Compound; Symmetry; System; experiment; Functional; Remark; Result
rhombohedral ordered Cd0.5Zn0.5Te; R-3m; -; -; WC; -; calculated band gap 0.00 eV
ordered CdSe0.5Te0.5; -; two-dimensional (2D) nanosheet; -; HSE03; -; calculated band gap 0.00 eV
orthorhombic ordered Li2MgSi0.5Sn0.5; Cmm2; -; -; MACE-MPA-0 (machine-learned potential); -; formation enthalpy -0.30 eV per atom
Hf2 Se8 Ta1 Zr1; -; two-dimensional (2D) nanosheet; -; PBEsol; -; "cell length a 3.635 Å; unit-cell parameter b 12.61 Å; mean nearest-neighbor separation 2.621 Å; distance between the outermost atomic planes 3.236 Å; minimum distance from Ta to its nearest neighbors 2.588 Å; first-shell Ta bond distance (max.) 2.601 Å"
cubic aluminum phosphide; -; sheared by +0.75% between the [110] and [001] axes; -; PBE+D3; -; hole effective mass mh* harmonically averaged over directions 0.349 m_0
bismuth telluride; -; two-dimensional (2D) nanosheet; -; PBE; -; ionisation energy 5.45 eV
trigonal titanium disulfide; P-3m1; +3% biaxial strain parallel to (0001), zero out-of-plane strain; -; r2SCAN+rVV10; -; calculated smallest direct gap 0.572 eV
cubic ordered Mg0.5Zn0.5Al2O4; F-43m; +1.5% biaxial strain parallel to (111), zero out-of-plane strain; -; rigid-ion Morse (force field); -; "total energy per atom referenced to zero strain 6.584 meV atom⁻¹; half-trace of the in-plane stress tensor (compression negative) 7.262 GPa"
Al2S3; P-3m1; -; -; LDA; -; "elastic tensor component C33 42.51 GPa; elastic tensor component C44 7.26 GPa; Voigt-Reuss-Hill Poisson ratio ν_VRH 0.271"
tetragonal Cu1 S4 Y2; I4/mmm; -; -; PBEsol; -; formation enthalpy -1.37 eV per atom
monoclinic Nb1 Te8 W3; Pm; -; -; r2SCAN+D3(BJ); -; formation enthalpy -0.21 eV per atom
zinc-blende gallium phosphide; F-43m; -; volume 20.24 Å³/atom (diffraction); r2SCAN; -; mean atomic volume 20.3 Å3/atom
hexagonal P4 Te1 Ti2; P-6m2; -; -; LDA; -; mean atomic volume 23.5 Å3/atom
rhombohedral Co1 Cu2 Ni2; R3m; -; -; PBE; -; magnetic moment per atom 0.45 μB/atom
ilmenite sodium bismuthate; -; sheared by +3.6% between the [11-20] and [1-100] axes; -; PBEsol; doubtful; hole effective mass mh* harmonically averaged over directions 4.126 m_0
CoNi2Si6; I4/mmm; at 4.5 GPa; -; PBEsol; -; density of electronic states g(E) within roughly 0.2 eV on either side of the Fermi level 0.139 states/eV per atom
NaLuS2; R-3m; +1.5% uniaxial strain along [1-100]; unstrained NaLuS2 (R-3m): volume 21.49 Å³/atom (293 K, diffraction); PBE; -; mean atomic volume 22.2 Å3/atom
tetragonal Co3 Cu4 Ni1; P4/mmm; -; -; EAM (force field); -; bulk modulus B 147 GPa
alpha-silicon nitride; P31c; -; volume 10.49 Å³/atom (diffraction); SevenNet-0 (machine-learned potential); -; mean atomic volume 10.7 Å3/atom
tetragonal Ca1 Mg1 Se8 W2; I-4; -; -; PBEsol; -; formation enthalpy -0.45 eV per atom
Zr2CAl MAX phase; -; -; -; revPBE; -; density of electronic states g(E) within roughly 0.2 eV on either side of the Fermi level 0.330 states/eV per atom
orthorhombic ordered CsGeBr1.5I1.5; Pmmm; in the Cs2Sn2Br3I3 lattice; -; HSE06; -; calculated smallest direct gap 1.543 eV
orthorhombic Nb1 Se4 W1; Cmmm; -; -; PBEsol; without LO-TO splitting; highest phonon wavenumber at q = 0 (without LO–TO splitting) 279 cm^-1
AlB2-type yttrium diboride; -; +0.75% uniaxial strain parallel to [1-100]; -; PET-OMAD-S (machine-learned potential); -; "total energy per atom referenced to zero strain 0.561 meV atom⁻¹; uniaxial stress (tension positive) 2.100 GPa"
monoclinic Fe1 Ge1 O6 Si1; P2; -; -; MACE-MPA-0 (machine-learned potential); -; lowest zone-centre optic mode frequency (negative when imaginary) -73.31 cm^-1
ordered InSe0.5S0.5; -; two-dimensional (2D) nanosheet, isotropic in-plane strain of -1.2%; -; HSE06; -; calculated smallest direct gap 2.880 eV
orthorhombic B3 Co1 Ni2; Cmcm; -; -; PET-OMat-S (machine-learned potential); -; mean atomic volume 7.9 Å3/atom
rhombohedral tungsten disulfide; -; -; smallest direct gap 2.06 eV (3R, 77 K, A exciton transition energy, exciton binding not added); rev-vdW-DF2; -; calculated smallest direct gap 1.885 eV
monoclinic ordered W0.625Mo0.375; P2; P = 8 GPa; -; r2SCAN; -; density of electronic states g(E) within roughly 0.2 eV on either side of the Fermi level 0.448 states/eV per atom
hcp iron; P63/mmc; -; Fe (Im-3m): volume 11.70 Å³/atom (8 K, diffraction); PBEsol; -; mean atomic volume 9.8 Å3/atom
Re2 S5 Se1 Ta1; -; two-dimensional (2D) nanosheet, uniaxially strained in-plane by +2.4%, normal to a shortest lattice vector; -; r2SCAN; doubtful; WF 4.88 eV
orthorhombic Li1 Nb2 O5; Cmmm; +0.75% uniaxial strain parallel to [010]; -; r2SCAN; -; "density of electronic states g(E) within roughly 0.2 eV on either side of the Fermi level 0.209 states/eV per atom; total energy per atom referenced to zero strain 0.608 meV atom⁻¹; uniaxial stress (tension positive) 1.970 GPa"